First-principles data

- ordered SnS1.25Se0.75, ultrathin sheet: HSEsol computed bandgap energy 1.75 eV
- Mg4SSeTe2 [Pm], at a pressure of 1.5 GPa: HSE06@PBE computed min. direct gap 2.753 eV
- Zr5CN4 [I4/m]: AM05 (remark: doubtful: it includes the strain energy of another functional's geometry) E_f -1.86 eV/atom
- tin oxide Sn6O [P-31c]: rev-vdW-DF2 E_f -0.22 eV/atom
- half-Heusler ZrCoSb: GGA-PBEsol mean atomic volume 18.2 Å^3/atom
- TiAs [P63/mmc]: SCAN (remark: doubtful: it includes the strain energy of another functional's geometry) E_f -1.02 eV/atom
- SnSiO4 [P-3m1]: GGA-PBEsol density ρ 2.661 g cm⁻³, mean distance to the closest neighbouring atom 1.731 angstrom, a-axis length 5.546 angstrom, c 9.875 angstrom, average nearest-neighbor distance at the 4-coordinate Sn site 1.876 angstrom
- strontium titanium tin oxide Sr2TiSnO6 [P4/m]: GGA-PBE E_f -2.67 eV/atom
- cadmium(II) fluoride [P4_2/mnm]: PBEsol+D3(BJ) E_f -2.16 eV/atom [experiment: CdF2 (Fm-3m): formation enthalpy = -164.9 kcal/mol, or -2.384 eV/atom (298 K)]
- gallium lead telluride GaPbTe [R-3m], under biaxial strain of -0.5% in the (0001) plane: r²SCAN+rVV10 mean atomic volume 31.7 Å^3/atom
- intermetallic Co5Ag6Ir [P3m1]: GGA-PBE magnetic moment 0.74 μB per atom
- GaTaO4 [P3121]: rSCAN (remark: doubtful: it includes the strain energy of another functional's geometry) E_f -2.47 eV/atom
- ordered Ge0.5Sn2.5N4 [Pm], [001]–[010] shear strain: +4.5%: PBE+D3(BJ) E(ε) − E(0) 0.580 meV per atom, shearing stress 1.390 GPa
- GaBP2 [P3m1], under biaxial strain of +0.5% in the (0001) plane: rSCAN computed min. direct gap 1.230 eV
- intermetallic TiW [Cmmm], under biaxial strain of -3% in the (001) plane: EAM (force field) mean atomic volume 16.1 Å^3/atom
- niobium cobalt boride NbCoB [P-62m]: GGA-PBE (remark: doubtful) a-axis length 5.876 angstrom, c 3.305 angstrom [experiment: a = 5.953, c = 3.248 Å (powder, X-ray diffraction)]